r²SCAN run on Ti2Ta3Ge3 [P6_3/mcm, No. 193] finished: calculated Eg (with SOC) = 0.00 eV
r²SCAN run on LaYIn2 [Pmmm] finished: mean atomic volume = 28.6 Å³/atom
r²SCAN run on CuAgAl2 [P4/mmm, No. 123] finished: compression modulus = 109 GPa
r2SCAN+rVV10 run on tin monosulfide (SnS) [P2_12_12_1, No. 19] finished: shear modulus = 12.2 GPa, Young modulus = 31.1 GPa, Poisson's ratio σ = 0.28, mass density = 4.94 g/cm³, bulk modulus of elasticity = 22.7 GPa, elastic anisotropy index Aᵁ = 5.2; vs observed: SnS (Pnma): shear modulus = 23.11 GPa (polycrystal, 97% dense, ultrasonic speeds), Young's modulus = 39.6 GPa (ultrasonic pulse echo), Poisson's ratio = 0.37 (ultrasonic pulse echo), density = 5.08 g/cm³ (288 to 298 K); SnS (alpha): bulk modulus = 36.6 GPa
r2SCAN+rVV10 shifted to the HSE06 gap run on KTlSn2Br6 [R3, No. 146] finished: index of refraction at 589 nm for light polarized perpendicular to the c-axis = 2.31, refractive index n in the crystallographic c direction at λ = 589 nm = 2.21
r²SCAN run on La3Pd2AgIn3 [P-62m, No. 189] finished: spectral width of the hyperbolic regime = 0.00 eV, mean imaginary dielectric constant ε₂ due to interband transitions at wavelengths of 800 to 2500 nm = 32
r²SCAN run on MoMnPt2 [P4/mmm, No. 123] finished: shortest Mn–Pt distance = 2.74 Å, dNN(Mo–Mo) = 2.76 Å
r²SCAN run on BaAu [Cmcm, No. 63] finished: bare Drude plasma energy = 4.18 eV, smallest eigenvalue of the unscreened plasma frequency tensor = 3.31 eV, lowest plasmon energy ħω_pl = 7.12 eV, plasmonic figure of merit −ε′/ε″ at 633 nm = 0.68, solar-weighted absorptance of an optically thick sample = 47 %, light transmittance τv of a 10 nm layer = 62 %